- monoclinic AgAuI4 (#14): optB86b-vdW volume 33.1 Å³/atom
- trigonal NaMnSe2 (#156): DFT (r2SCAN) volume 25.0 Å³/atom
- hexagonal YCuSn (#186): DFT (r2SCAN) volume 21.5 Å³/atom
- trigonal Ca8YFe (#164): DFT (r2SCAN) volume 39.0 Å³/atom
- monoclinic Mg2Cu2AsP (#11): DFT (r2SCAN) volume 15.4 Å³/atom
- orthorhombic La2Ni3As4 (#21): DFT (r2SCAN) volume 18.7 Å³/atom
- hexagonal CeMgPt (#189): DFT (PBE) volume 22.4 Å³/atom; vs experimental value: volume 22.70 Å³/atom (diffraction)
- Ca2Mn(PO4)2·2H2O (P-1): r2SCAN+U+rVV10 volume 10.0 Å³/atom
- tetragonal Gd2Pd5Ag (#123): DFT (r2SCAN) volume 17.7 Å³/atom
- rhombohedral Ni4CuBeAl2 (#166), without spin polarization: DFT (r2SCAN) volume 10.8 Å³/atom
- Pb2O3 (R3c): optB86b-vdW volume 15.6 Å³/atom; vs experimental value: Pb2O3 (P21/c): volume 15.28 Å³/atom (diffraction)
- orthorhombic AlHTe (#29): hybrid DFT (HSE06) volume 27.3 Å³/atom
- LuAgAl (Pnma): DFT (r2SCAN) volume 20.3 Å³/atom
- orthorhombic Sc3Co2NiC3 (#66): DFT (r2SCAN) volume 13.0 Å³/atom
- tetragonal NaSrFe2O6 (#123): r2SCAN+U volume 10.9 Å³/atom
- trigonal Cr4As2O9 (#150): r2SCAN+rVV10 volume 11.8 Å³/atom
- rhombohedral ordered NiAs0.75P1.25 (#146): DFT (r2SCAN) volume 14.3 Å³/atom
- tetragonal SrNi2Zn2 (#139): DFT (r2SCAN) volume 17.5 Å³/atom
- rhombohedral MgAu4Sn5 (#160): DFT (r2SCAN) volume 23.5 Å³/atom
- monoclinic Ba2MnSiO6 (#11): r2SCAN+U volume 14.4 Å³/atom
- tetragonal NbGaAl2 (#119): DFT (r2SCAN) volume 15.6 Å³/atom
- Gd2Ir5SnB2 (P4/mbm): DFT (r2SCAN) volume 15.2 Å³/atom
- orthorhombic ScCoAl (#62): DFT (r2SCAN) volume 15.4 Å³/atom
- tetragonal LaBeSi (#109): DFT (r2SCAN) volume 20.4 Å³/atom
- Cu2O(SeO3) (C2/m): r2SCAN+rVV10 volume 14.1 Å³/atom
- tetragonal ScVIr2 (#139): DFT (PBE) volume 15.5 Å³/atom
- orthorhombic ReFeSi (#63): DFT (r2SCAN) volume 11.8 Å³/atom
- orthorhombic Ra2MnIF5 (#71): hybrid DFT (HSE06) volume 21.6 Å³/atom
- trigonal Hg3Ni2Te2Cl6 (#164): DFT (PBE) volume 28.7 Å³/atom
- cubic Rb2CuGaBr6 (#225): HSEsol volume 27.8 Å³/atom
- CrRh2VO6 (R3): DFT (r2SCAN) volume 10.2 Å³/atom
- rhombohedral LaAu5Sb2 (#146): DFT (r2SCAN) volume 22.7 Å³/atom